crystal	symmetry	case	expt.	theory	remark	result
Ti2AlC MAX phase	P6_3/mmc	-	bulk modulus = 144 GPa (polycrystal, ultrasonic speeds of sound)	PBE	-	K_0 137 GPa
delafossite CuAlO2	R-3m	on the r2SCAN+D4 structure	-	r²SCAN	of the electrons alone, at long wavelengths	n 2.30; optical anisotropy Δn 0.365
Heusler Mn2VGa	Fm-3m	-	ordered moment = 1.28 μB (for Mn, with roughly 8% anti-site disorder, at 6 K, by neutron diffraction), ordered moment = 0.7 μB (for V, with roughly 8% anti-site disorder, at 6 K, by neutron diffraction)	r2SCAN+D4	-	Mn spin moment 3.34 μ_B; V spin moment 1.98 μ_B
HfAu2	I4/mmm	-	a = 3.527, c = 8.663 Å (MoSi2 type)	optB88-vdW	-	lattice parameter a 3.573 Å; c 8.760 Å
Ti2InC	P63/mmc	-	-	BLYP	-	elastic stiffness constant C33 212 GPa; elastic stiffness constant C44 69.7 GPa; elastic stiffness constant C66 95.8 GPa
fluorite CdF2	-	-	static permittivity = 8.33 (fluorite, 298 K)	HSE06	-	static dielectric constant 9.0
delta-TiH2	-	-	a = 4.44 Å (fcc)	rVV10	-	lattice parameter a 4.446 Å
Na2SO3	P-3	-	a = 5.451, c = 6.152 Å (hexagonal)	AM05	-	lattice parameter a 5.509 Å; c 6.217 Å
Heusler Ni2TiIn	-	-	a = 6.098 Å (X-ray diffraction)	HSE06+D3	-	lattice parameter a 5.965 Å
CeRhIn5	P4/mmm	-	-	r2SCAN0	-	formation energy per atom -0.75 eV atom⁻¹
spinel CdCr2S4	Fd-3m	-	volume = 19.05 Å³/atom (diffraction)	optB88-vdW	-	mean atomic volume 19.5 Å³/atom
K2EuSiSe5	P2_1/c	-	-	B3LYP	-	total magnetic moment per atom 0.78 μ_B/atom
3R-ZrCl2	-	-	-	PBE0	-	calculated minimum vertical gap between the valence and conduction bands 2.87 eV
Bi6Cu3S10I	Pnma	-	a = 17.476, b = 4.008, c = 27.391 Å (296 K, diffraction, on the paper's own axes)	revPBE+D3	-	lattice parameter a 17.157 Å; b-axis lattice constant 3.941 Å; c 26.850 Å
yttrium aluminum garnet (Y3Al5O12)	-	-	shear modulus = 113 GPa, Young's modulus = 282 GPa (garnet, single crystal), Poisson's ratio = 0.25 (garnet, single crystal, laser rod material), C11 = 333 GPa (cubic), C12 = 110.7 GPa (ultrasonic velocities)	BEEF-vdW	-	isotropic modulus of rigidity 104 GPa; E (polycrystalline average) 259 GPa; ν_iso 0.243; elastic stiffness constant C11 301 GPa; elastic stiffness constant C12 100 GPa; elastic stiffness constant C13 100 GPa
layered LiCoO2	R-3m	-	a = 2.805, c = 14.06 Å (hexagonal layered)	BEEF-vdW	-	lattice parameter a 2.860 Å; c 14.069 Å